Calculated properties

Calculations on β-cobalt metal with LDA yield a unit cell dimension a of 3.427 angstrom, a crystallographic density Dx of 9.729 g/cm3, a nearest-neighbor distance averaged over all atoms of 2.423 angstrom and an average nearest-neighbor distance around Co (CN = 12) of 2.423 angstrom. In experiments on it, a = 3.554 Å (fcc, powder, in Co-W compact annealed at 800 C, X-ray diffraction) and the density is 8.8 g/cm³ (fcc, 298 K). With PBEsol0, we obtain for Sc6TaNbO14 (C2) (remark: doubtful: it includes the strain energy of another functional's geometry) a mixing energy relative to Sc3TaO7 and Sc3NbO7 in the C2221 structure of -0.184 meV atom⁻¹. With LDA, we obtain for a sheet of HfZrS3Se (Cm) (1 layer) (remark: doubtful) an electron affinity of 5.37 eV. Calculations on Zr2CN (P4/mmm) with PET-MAD-S 1.6 (machine-learned potential) yield a formation enthalpy of -1.57 eV per atom. Calculations on a sheet of Al5InGa2Se8 with PBE (remark: doubtful) yield a harmonic average of the effective mass of holes over crystal directions of 3.682 m_0. With PET-OMat-S (machine-learned potential), we obtain for the WMoN2(11-20) surface (No. 194) (4.3 Å thick layer) a γ_surf of 2.32 J m-2. Calculations on a neutral Ge vacancy in NbGe2 (P3212) (27-atom cell) with PBEsol (remark: doubtful: the average over energy may be far from the value at the Fermi level itself, and can even change the other way) yield an electronic density of states near the Fermi level (within about 0.4 eV) of 0.396 states/eV per atom. With PBEsol, we obtain for the epsilon-FeSi-type nickel monosilicide(001) surface (13.4 Å thick layer) a γ_surf of 1.05 J m-2. With WC, we obtain for V_{Ge}⁰ (site 2 of 2) in CdZnGe2O6 (No. 146) (40-atom supercell, elemental reference states) (remark: doubtful: it includes the strain energy of another functional's geometry) a defect formation enthalpy ΔHf of 10.24 eV. Calculations on Y8BiSb3S6 (No. 187) with PBEsol yield a formation enthalpy of -1.54 eV per atom. With CHGNet 0.3.0 (machine-learned potential), we obtain for zinc-blende gallium(III) antimonide (No. 216) a bulk modulus K of 36 GPa. When GaSb (F-43m) is measured, the bulk modulus is 57 GPa. Calculations on the (11-20) surface of MgBi2TiO6 (R-3) (11.3 Å film) with LAK (remark: doubtful: it includes the strain energy of another functional's geometry) yield a γ_surf of 1.01 J m-2. With PBE, we obtain for BST 50/50 (BaSrTi2O6) (No. 225) a V/N of 12.6 Å3/atom. Calculations on the Fe2CoNi(110) surface (No. 123) (6.2 Å thick layer) with PBE yield a net spin moment of 2.04 μB/atom. With PET-OMAD-S (machine-learned potential), we obtain for In substituting for Si (site 2 of 2) in SiGe (I212121) (1 in 16) a substitution energy E_sub of 0.88 eV. Calculations on the MoRu(11-20) surface (No. 187) (5.5 Å thick layer) with r2SCAN yield a WF of 4.36 eV. Calculations on CdZn4Se5 (No. 160) with PBEsol yield a formation enthalpy of -0.63 eV per atom. With r²SCAN+rVV10, we obtain for a sheet of 2H-PbI2 (P-3m1) (1 layer) a computed energy band gap of 2.98 eV. Measurements on bulk PbI2 (hexagonal, P-3m1) find a band gap of 2.32 eV (298 K). Calculations on Cd3SSeTe (No. 44) with PBE0@PBE yield a computed energy band gap of 1.81 eV. Calculations on Se_{Sb} (3-fold site) in InB3P2Sb2 (No. 6) (12.5% Se-doped) with PBE yield an electronic density of states near the Fermi level (within about 0.4 eV) of 0.251 states/eV per atom. Calculations on Br_{Te} (site 1 of 3) in a sheet of Sb4S3Te3 (substituted fraction x = 1/6) with r²SCAN+D4 (remark: doubtful) yield a total spin moment per cell of 0.333 μB and a largest on-site spin moment of 0.026 μB. Calculations on Te_{Cl} in Na2HCl (No. 166) (-0.8% biaxial strain in the (0001) plane (cubic {111}), 1 in 7 substituted) with PW91 (remark: doubtful: it includes the strain energy of another functional's geometry) yield a substitution energy E_sub of 4.13 eV. Calculations on the (110) surface of CsCl-type RbBr (Pm-3m) (17.3 Å film) with r2SCAN yield a γ_surf of 0.19 J m-2. Calculations on the (11-20) surface of Sn3C2Ge (P3m1) (7.6 Å film) with PBE yield a nearest-neighbor distance averaged over all atoms of 2.254 angstrom, a film thickness (nucleus to nucleus) of 7.342 angstrom and a minimum atomic pair distance r_min of 2.126 angstrom. With r2SCAN, we obtain for magnesium thiochromite (MgCr2S4) (No. 227) a largest on-site spin moment of 3.066 μB. With PBEsol, we obtain for V_{Ge}⁰ in hafnium germanate (HfGeO4) (No. 15) (24 atoms/cell) (remark: doubtful: it relaxed to a cell whose proportions differ from the given one's by over 8%) a total spin moment per cell of 4 μB and a largest on-site spin moment of 0.585 μB. Calculations on B substituting for C (next to 1 Nb, 3 Ta and 2 Ti) in TiTa2NbC4 (P2/m) (12.5% B) with PBEsol yield a unit cell dimension a of 5.419 angstrom, a b-axis length of 3.132 angstrom, a lattice parameter c of 5.423 angstrom, an avg. dopant–NN distance (6 neighbors) of 2.231 angstrom and a relative change in volume per atom of 1.035 %. With r²SCAN+D3(BJ), we obtain for a sheet of HfSSe (No. 10) (2L) a harmonic average of the effective mass of holes over crystal directions of 0.209 m_0. Calculations on the (010) surface of GeSc2SeTe3 (Imm2) (8.8 Å film) with HSE03 yield a computed lowest direct band-gap energy E_dir of 1.104 eV. With SCAN, we obtain for Ga4As3P (No. 215) (remark: doubtful: it includes the strain energy of another functional's geometry) a formation enthalpy of -0.38 eV per atom. Calculations on V_{Ge}⁰ (site 2 of 3) in Ge3Si5 (No. 156) (Si-rich environment, 32 atoms per supercell) with PBEsol yield a defect formation enthalpy ΔHf of 3.25 eV. With PBE+D3(BJ), we obtain for the (110) face of sodium monosulfide (Na2S) (No. 225) (20.3 Å thick layer) an ionization energy of 4.66 eV.